Within HSE, CdKNaSe2 in I-4m2 is found to have a calculated bandgap of 1.92 eV.

In the lab, Mg0.25Zn0.75S (alloy, P63mc) shows a band gap of 3.95 eV (film, 300 K, optical transmission). ordered Mg0.25Zn0.75S in P-43m was studied in HSE, where its calculated bandgap equals 3.58 eV.

Within MS1, Ni2Si2Zr in I4/mmm (+1.5% uniaxial deformation along [001]) is found to have a calculated bandgap of 0.00 eV.

Within r²SCAN, ordered Sc0.5Ga0.25Al0.25N in I-4 (+2.4% (001) biaxial strain) is found to have a calculated bandgap of 3.21 eV.

Within GW (G0W0@PBE), GaN3Sc2 in C2/m is found to have a calculated bandgap of 1.52 eV.

Within rVV10, Sn4Si3GeSe12 in P1 is found to have a calculated bandgap of 0.92 eV.

Within WC, Ca4S3Se in P4/mmm (at 1 GPa) is found to have a calculated bandgap of 2.02 eV.

Within GGA-PBEsol, AgSbO2 in Pnma is found to have a calculated bandgap of 1.05 eV.

Within MS0, LiO3 in Imm2 is found to have a calculated bandgap of 0.00 eV.

Within DD-PBE0, AcKTe2 in P63/mmc is found to have a calculated bandgap of 2.89 eV.

ordered GaAs0.4Sb0.6 in Imm2 (with the lattice vectors of Al5As2Sb3) was studied in r²SCAN, where its calculated bandgap equals 0.15 eV.

Within HISS, Co4Fe in I4/m (remark: doubtful: it relaxed to a cell whose proportions differ from the given one's by over 8%) is found to have a calculated bandgap of 0.00 eV.

Within HSE, La2ScY in P4/mmm is found to have a calculated bandgap of 0.00 eV.

Within HSE, FIn in P4/nmm is found to have a calculated bandgap of 1.69 eV.

Within GGA-PBEsol, ZrMn3CoCu in R3m is found to have a calculated bandgap of 0.00 eV.

Li2O4SbTl in I-42m (with the lattice vectors of Li2TlAsO4) was studied in r²SCAN, where its calculated bandgap equals 1.66 eV.